DFT results

brownmillerite Fe₂Sr₂O₅ in Ima2, #46 | r2SCAN+U | atomic volume: 13.6 Å³ per atom; vs lab value: volume 13.57 Å³/atom (diffraction)
Na₃BF₄I₂ in Cmc2₁, #36 | DFT (PBE) | magnetic moment per atom: 0.00 Bohr magnetons per atom
NiSbS in P213 | r2SCAN meta-GGA | magnetic moment per atom: 0.00 Bohr magnetons per atom
Lu₂LaO₄Cl in Cmcm, #63 | DFT (PBE) | atomic volume: 16.2 Å³ per atom
MnOF in Pnma | DFT (PBE) | crystallographic density Dx: 3.70 g/cm^3 | energy relative to the most stable decomposition products: 43 meV/atom | cohesive energy: 4.69 eV per atom
Gd2Pd5S8 in P-4m2 | r2SCAN meta-GGA | atomic volume: 19.6 Å³ per atom
YbCuGe in P63/mmc | r2SCAN meta-GGA | E_form: -0.61 eV per atom
Ti2CSe in P63/mmc | r2SCAN meta-GGA | K0: 172 GPa
URe3B2 in P6/mmm | r2SCAN meta-GGA | magnetic moment per atom: 0.25 Bohr magnetons per atom
AgLa in Cmcm, #63 | r2SCAN meta-GGA | K0: 50 GPa; vs lab value: AgLa (Pm-3m): bulk modulus 48.9 GPa (270 K, from measured elastic constants)
wurtzite GaP in P63mc | r2SCANh | calculated min. direct gap: 2.24 eV | crystallographic density Dx: 4.14 g/cm^3 | energy relative to the most stable decomposition products: 10 meV/atom; vs lab value: GaP (F-43m): density 4.13 g/cm³ (theoretical density); GaP (P63mc): band gap 2.19 eV (nanostructure, film, 10 K, photoluminescence excitation)
AlVOs₂ in Fm3̄m, #225 | r2SCAN meta-GGA | energy relative to the most stable decomposition products: -96 meV/atom | density of states at the Fermi energy: 0.16 per eV per atom
iron monoboride (FeB) in I4₁/amd, #141 | DFT (PBE) | modulus of rigidity: 163.2 GPa | elastic modulus (E): 411 GPa; vs lab value: FeB (Pnma): Young's modulus 350 GPa
PbBiTe4 in P-3m1 | r2SCAN+rVV10 | crystallographic density Dx: 7.45 g/cm^3 | energy relative to the most stable decomposition products: 32 meV/atom | cohesive energy: 2.83 eV per atom
PdPbF₄ in I4/mcm, #140 | HSE06 hybrid DFT | calculated min. direct gap: 3.34 eV
Mn2N in P4/mmm | r2SCAN meta-GGA | E_form: -0.48 eV per atom
α-As2Te3 in C2/m | r2SCAN+D4 | E_form: 0.00 eV per atom; vs lab value: formation enthalpy -38 kJ/mol
CaLu2O2F4 in P-1 | HSE06 hybrid DFT | atomic volume: 12.0 Å³ per atom
U2AsN2 in P-3m1 | r2SCAN meta-GGA | crystallographic density Dx: 11.07 g/cm^3 | energy relative to the most stable decomposition products: -73 meV/atom | cohesive energy: 6.25 eV per atom | density of states at the Fermi energy: 0.42 per eV per atom
CoVO(AsO4) in C2/c | r2SCAN+U | crystallographic density Dx: 4.65 g/cm^3 | energy relative to the most stable decomposition products: 34 meV/atom
RhCaBaH₅ in Imm2, #44 | r2SCAN meta-GGA | crystallographic density Dx: 4.19 g/cm^3 | energy relative to the most stable decomposition products: 46 meV/atom | cohesive energy: 3.27 eV per atom
Cu₂KClF₅ in Ima2, #46 | r2SCAN+rVV10 | magnetic moment per atom: 0.00 Bohr magnetons per atom
MnCoLiO₄ in Imma, #74 | r2SCAN meta-GGA | site magnetic moment (max.): 2.54 μB | μ_0M_s: 0.00 T | energetic preference for ferromagnetism over the lowest-lying alternative ordering: -1 meV per magnetic atom
Al₂PbS₄ in Cccm, #66 | HSE06 hybrid DFT | calculated VBM–CBM gap: 3.49 eV